DFT results

According to HSE06 hybrid DFT, a neutral Ga vacancy (next to 2 Ga) in La3Ga3Ge (Imm2) (35-atom cell, from the pure elements) (remark: doubtful: it includes the strain energy of another functional's geometry) has an energy of formation of 2.45 eV.

At the DFT (PBEsol) level, monoclinic CoNi4Pt3 (Cm) shows a lattice parameter a of 15.20 angstrom, a b lattice parameter of 3.707 angstrom and a unit-cell parameter c of 3.590 angstrom.

According to MACE-MPA-0 (machine-learned potential), orthorhombic BiLa2O4SbTe2 (Amm2) has a B0 of 64 GPa.

According to r2SCAN meta-GGA, a (110) thin film of Ba3Ge4Pd2 (approximately 8 Å thick, indexed in the ordered unit cell, with Zn on the outermost Pd sites) has a calculated band gap of 0.00 eV.

At the r2SCAN meta-GGA level, orthorhombic CNNb2 (Imm2) shows a B0 of 303 GPa.

At the revTPSS level, a (010)-oriented surface of monoclinic monocalcium aluminate (CaAl2O4) (P2_1/m) (9.4 Å slab) shows a CBM depth below vacuum of 1.16 eV.

According to HSEsol, the (100) surface of Zr2Mo3Ge4 (P21/c) (12.8 Å film) has a calculated band gap of 0.00 eV.

According to r2SCAN meta-GGA, a Ta substitutional on Sc (site 3 of 3) in rhombohedral N8Sc5Ti3 (R-3m) (site fraction 1/10) has a ΔE_sub of 1.93 eV.

According to HSE06 hybrid DFT, a neutral Au vacancy defect in orthorhombic AuBr3Cs4 (Cmmm) (32-site supercell) has a mean outward NN displacement Δr around the defect of 0.017 angstrom and a maximum displacement of a host atom from its unrelaxed position of 0.022 angstrom.

According to DFT-LDA, the rhombohedral Pd3Sc2Sn2(11-20) surface (R3m) (4.5 Å slab) has a workfunction of 3.86 eV.

At the HSE06 hybrid DFT level, tetragonal Al4PtRh3 (P4/mmm) shows a near-Fermi-level density of states (DOS, window half-width ≈ 0.4 eV) of 0.222 states/eV per atom.

At the HSEsol level, the rhombohedral Cu2Mg4Zn(0001) surface (R-3m) (21.1 Å slab) (remark: doubtful: it includes the strain energy of another functional's geometry) shows a surface energy σ of 0.91 J m⁻².

According to r2SCAN meta-GGA, a (001) thin film of Bi2CSc2Ti2 (approximately 15 Å thick, indexed in the ordered unit cell, with Hf on the outermost Sc sites) has a near-Fermi-level density of states (DOS, window half-width ≈ 0.2 eV) of 0.632 states/eV per atom.

According to DFT (PBEsol), orthorhombic ordered Ga0.5Al0.5As0.5Sb0.5 (Pmm2) has a near-Fermi-level density of states (DOS, window half-width ≈ 0.4 eV) of 0.423 states/eV per atom.

At the HSE06 hybrid DFT level, B substituting for S (site 1 of 2) in Y8CP3S4 (R-3m) (1 in 8) shows a near-Fermi-level density of states (DOS, window half-width ≈ 0.4 eV) of 0.157 states/eV per atom.

At the DFT (PBEsol) level, tetragonal CaCdMg2Te4 (I4/mmm) shows a VRH shear modulus G of 27.03 GPa, a VRH-averaged elastic modulus E of 68.34 GPa, a C11 of 93.53 GPa, a C12 of 22.98 GPa, a C13 of 26.25 GPa and a C33 of 97.04 GPa.

According to PET-OMat-S (machine-learned potential), rhombohedral Al5IrNi2Rh2 (R3m) has an enthalpy of formation of -0.86 eV/atom.

According to r2SCAN meta-GGA, monoclinic LaPd (P2_1/m) has a near-Fermi-level density of states (DOS, window half-width ≈ 0.4 eV) of 0.747 states/eV per atom, a VRH shear modulus G of 18.25 GPa, a VRH-averaged elastic modulus E of 50.38 GPa, a ν_VRH of 0.380, a polycrystalline longitudinal sound velocity of 3.447 km/s and a polycrystalline transverse sound velocity of 1.515 km/s.

At the r2SCAN+rVV10+SOC level, the tetragonal Rh4Sc4Y5(110) surface (I4/m) (8.3 Å slab) shows a near-Fermi-level density of states (DOS, window half-width ≈ 0.2 eV) of 1.165 states/eV per atom.

According to WC, the trigonal ordered AlP0.25As0.75(11-20) surface (P3m1) (9.9 Å slab) has a calculated minimum vertical band gap of 1.786 eV.

At the HSEsol level, Ag substituting for Hg (next to 1 Cl and 1 P) in Hg2PCl2 (C2/m) (1 in 12) shows a calculated widest DOS gap near the Fermi level EF of 1.303 eV, a calculated HOMO-LUMO gap of 0.837 eV, a total magnetic moment per cell of 1 Bohr magnetons and a max. atomic spin moment ms of 0.306 Bohr magnetons.

According to BEEF-vdW, the hexagonal AsC2Hf4S(11-20) surface (P-6m2) (6.7 Å slab) has a workfunction of 4.01 eV.

According to r2SCAN-L, a neutral Rh antisite on the La site in tetragonal LaRh4Si4Y (P4/mmm) (40-atom cell, chemical potentials of the pure elements) (remark: doubtful: it includes the strain energy of another functional's geometry) has an energy of formation of 2.79 eV.

At the r2SCAN+SOC level, tetragonal Ag2InMg2 (P4/mbm) shows a calculated band gap of 0.00 eV.

At the DFT (PBEsol) level, the (100) surface of VPt2Pd6 (Fmmm) (5.8 Å film) shows a workfunction of 5.05 eV.

According to DFT (PBEsol), monoclinic CsKSSr2Te2 (Cm) has an atomic volume of 38.7 Å³ per atom.

At the r2SCAN meta-GGA level, a neutral Sc interstitial in Sc5GeSe5 (P-1) (33-atom cell) shows a maximum displacement of a host atom from its unrelaxed position of 0.064 angstrom.

At the r2SCAN meta-GGA level, a Sb substitutional on Si in orthorhombic zinc metasilicate (ZnSiO3) (Ibam) (site fraction 1/12) shows a ΔE_sub of 5.82 eV.

At the r2SCAN+SOC level, the monoclinic P3Tc2(100) surface (C2/m) (15.3 Å slab) (remark: doubtful: it includes the strain energy of another functional's geometry) shows a surface energy σ of 1.30 J m⁻².

At the SG4 level, tetragonal Be2N2Sr (I4/mcm) shows an atomic volume of 11.7 Å³ per atom. Experimentally, Be2N2Sr (I4/mcm) has a volume of 11.93 Å³/atom (diffraction).

According to r2SCAN-L, neutral interstitial O in tetragonal CGe2 (I4_1/amd) (30-site supercell) has a near-Fermi-level density of states (DOS, window half-width ≈ 0.4 eV) of 0.103 states/eV per atom.

According to DFT (PBEsol), the monoclinic Au3In2Pd2(100) surface (C2/m) (8.6 Å slab) has a workfunction of 4.69 eV.